DFT results

compound & symmetry & case & theory & mean atomic volume [Å3/atom] & experimental value \\
\hline
C10H6O6 & C2/c & at 6 GPa & HSE06+D3(BJ) & 8.1 & C10H6O6 (C2/c) at ambient pressure: volume = 10.47 Å³/atom (296 K, diffraction) \\
Ti₂AlSi₂ & Immm & - & MACE-MPA-0 (machine-learned potential) & 14.8 & - \\
CoN & F4̄3m & (110)-plane biaxial strain: -2% & BLYP & 9.8 & - \\
MoSn₂S₄Se₂ & C2/m & - & r2SCAN+rVV10 & 22.8 & - \\
Co₂Pt₂Ni & Imm2 & (001)-plane biaxial strain: -2.25% & GGA-PBEsol & 12.2 & - \\
hcp Ti & - & - & SevenNet-0 (machine-learned potential) & 17.4 & volume = 17.66 Å³/atom (diffraction) \\
TaO & P4/nmm & - & r²SCAN & 11.5 & TaO (Fm-3m): volume = 10.50 Å³/atom (diffraction) \\
Cd2Zn5Te7 & R3m & - & bond-order (force field) & 29.1 & - \\